PET-OMAD-S (machine-learned potential) run on ordered AlP₀.₈Sb₀.₂ (I-4, tetragonal) finished: volume per atom = 21.9 Å^3/atom
DFT (PBEsol) run on VNbMo6 (Amm2) finished: volume per atom = 15.3 Å^3/atom
GFN1-xTB (tight binding) run on ordered In₀.₅Ga₀.₅N (P3m1, trigonal), P = 6 GPa finished: volume per atom = 14.1 Å^3/atom
optB88-vdW run on NbRuP (F-43m, cubic) finished: volume per atom = 16.8 Å^3/atom
r2SCAN meta-GGA run on Nb₂PtAl₃ (Cmmm, orthorhombic) finished: volume per atom = 15.9 Å^3/atom
r2SCAN meta-GGA run on Sc₂LuAlO₆ (R-3, rhombohedral) finished: volume per atom = 11.5 Å^3/atom
MACE-MPA-0 (machine-learned potential) run on Ga₄AlBN₆ (R3, rhombohedral), uniaxial strain ε = +2% along [0001] finished: volume per atom = 10.5 Å^3/atom
MACE-MPA-0 (machine-learned potential) run on NaCuHgSnS₄ (I-4, tetragonal) finished: volume per atom = 24.7 Å^3/atom
HSE06 hybrid DFT run on ordered Zn₀.₅Cd₀.₅SnP₁.₅As₀.₅ (P1, triclinic), (001) biaxial strain, ε = -1% finished: volume per atom = 24.5 Å^3/atom
GAM run on TaNb₂MoCo₂ (Fmm2, orthorhombic) finished: volume per atom = 15.1 Å^3/atom
HSE06 hybrid DFT run on Al₄N₂PAs (Cm, monoclinic) finished: volume per atom = 15.4 Å^3/atom
PET-OMAD-S (machine-learned potential) run on Hg₄Zn₂S₃Se₃ (P3m1, trigonal), (0001) biaxial strain, ε = -0.75% finished: volume per atom = 24.6 Å^3/atom
HSE06 hybrid DFT run on ordered IrPTe₀.₇₅S₀.₂₅ (R3, rhombohedral) finished: volume per atom = 17.5 Å^3/atom
HSE12s run on SrHg₂In₂ (I4/mmm, tetragonal) finished: volume per atom = 27.5 Å^3/atom
PET-MAD-S 1.6 (machine-learned potential) run on LaCuSi₃ (I4mm, tetragonal) finished: volume per atom = 17.4 Å^3/atom
rigid-ion Morse (force field) run on GdScO3 (Pnma), +3% uniaxial strain along [100] finished: volume per atom = 12.9 Å^3/atom; vs measured: unstrained GdScO3 (Pnma): volume = 12.47 Å³/atom (diffraction)
r2SCAN meta-GGA run on Pd₂Si (R-3m, rhombohedral) finished: volume per atom = 14.8 Å^3/atom; vs measured: Pd2Si (P-62m): volume = 13.94 Å³/atom (diffraction)
HSE06 hybrid DFT run on Ga2AlB2P5 (Cm) finished: volume per atom = 16.5 Å^3/atom
DFT (PBEsol) run on YIrRh₂C (P4/mmm, tetragonal) finished: volume per atom = 14.2 Å^3/atom
optB88-vdW run on Zr₆PdSi₂ (P-62m, hexagonal) finished: volume per atom = 20.0 Å^3/atom
SCAN run on Mg4SiGeO8 (F-43m) (remark: doubtful: the pseudopotential, basis or grid may have caused an error) finished: volume per atom = 9.6 Å^3/atom
DFT-LDA run on C11b FeAl₂ finished: volume per atom = 12.1 Å^3/atom
LDA+U run on Li₂TiN₂ (P-3m1, trigonal), uniaxial strain ε = +2.4% along [1-100] finished: volume per atom = 8.6 Å^3/atom
PET-OMat-S (machine-learned potential) run on Hf2SiGe (Pmn21) finished: volume per atom = 17.8 Å^3/atom